Within DFT-PBEsol, In4NP2Sb (space group P3m1) is found to have a volume of 25 Å³ per atom. Within PBEsol+SOC, FeMn$_2$Sn (space group F$\bar{4}$3m, No. 216) is found to have a net magnetic moment of 2.0 μB per atom. In experiments on FeMn2Sn (alloy, P63/mmc), the saturation moment per atom is 1.045 μB (5 K, neutron powder diffraction). InMg$_5$Pd (space group P4/mmm, No. 123) was studied in DFT (LDA), where its theoretical band gap equals 0.0 eV. Within DFT-PBEsol, BrClCuLi$_4$N (space group Imm2, No. 44) (remark: doubtful) is found to have a hole mass (harmonic mean over directions) of 1.063 m_e. YAu2Ga3 (space group P6/mmm) (on the lattice of YRh2Ga3) was studied in HSEsol, where its theoretical band gap equals 0.0 eV. Al5N2Sb3 (space group Imm2) was studied in DFT (LDA), where its density of states within about 0.4 eV of the Fermi level equals 0.180 states/eV per atom. Within r2SCAN-L, CsFr$_3$H$_4$Pt$_2$ (space group Amm2, No. 38) (+3% (100) biaxial strain) is found to have a volume of 29 Å³ per atom. Within DFT-HSE06, Pb$_2$S$_3$SeSn$_2$ (space group Cm, No. 8) is found to have a formation energy of -0.5 eV per atom. zinc aluminate spinel (space group Fd$\bar{3}$m, No. 227) (-2% (110) biaxial strain) was studied in DFT-r2SCAN, where its static dielectric constant equals 8. Experiment gives unstrained ZnAl2O4 (spinel, Fd-3m) a static permittivity of 8.5 (ceramic, microwave frequency). iridium (space group I4/mmm, No. 139) was studied in DFT-HSE06, where its theoretical band gap equals 0.0 eV. Experiment gives Ir (phase not stated) a band gap of 0 eV (metallic, no gap). Within rev-vdW-DF2, Sn4Se5S3 (space group Cm) is found to have a formation energy of -0.4 eV per atom. AlGa$_2$N$_2$P (space group Imm2, No. 44) (biaxially strained by +2.4% in the (001) plane, cell otherwise fixed) was studied in DFT-r2SCAN, where its energy relative to the unstrained cell equals 15.16 meV/atom and its mean in-plane stress, positive in tension equals 7.112 GPa. SbSc$_2$Se (space group R$\bar{3}$m, No. 166) was studied in DFT-HSE06, where its volume equals 23 Å³ per atom. Within RS-DDH, B$_2$CaO$_6$Si (space group R$\bar{3}$, No. 148) (+1% (11$\bar{2}$0) biaxial strain) is found to have a theoretical band gap of 9.4 eV. CaMn$_2$NP (space group Cmcm, No. 63) was studied in DFT-PBEsol, where its density of states within about 0.4 eV of the Fermi level equals 0.690 states/eV per atom, its spin polarisation near the Fermi level equals -16.72 %, its shear modulus (Hill average) equals 86.99 GPa, its Young's modulus (Hill average) equals 223.5 GPa, its largest spin moment on one atom equals 0.863 μB and its Poisson's ratio (Hill average) equals 0.285. KLiSe (space group P$\bar{6}$m2, No. 187) was studied in G0W0+BSE, where its refractive index at 589 nm with excitons equals 2.048. ordered chalcopyrite zinc tin phosphide (under uniaxial strain of +3% in the [110] direction, other dimensions fixed) was studied in HISS+SOC, where its theoretical smallest direct gap equals 1.805 eV. When unstrained ZnSnP2 (chalcopyrite, I-42d) is measured, the band gap is 1.66 eV (at Γ). CuPtSr (space group P$\bar{6}$m2, No. 187) was studied in DFT-PBEsol, where its resistivity at 300 K equals 7 μΩ cm. SrIn2Ag3 (space group P6/mmm) was studied in TM, where its theoretical band gap equals 0.0 eV. HfInMgPd (space group F$\bar{4}$3m, No. 216) was studied in OFR2, where its volume equals 19 Å³ per atom. Within DFT-r2SCAN, B$_2$LaORh$_2$ (space group I4/mmm, No. 139) is found to have a formation energy of -1.3 eV per atom. Within r2SCAN0, MgHg2O3 (space group Pmm2) is found to have a theoretical band gap of 1.7 eV. Within DFT-PBEsol, BaIn$_2$Pd (space group Cmcm, No. 63) is found to have a density of states within about 0.2 eV of the Fermi level of 0.668 states/eV per atom. Within DFT-PBEsol, AuCa$_2$Sn (space group P4/mmm, No. 123) (remark: without LO-TO splitting) is found to have a highest zone-center phonon frequency of 193 cm⁻¹.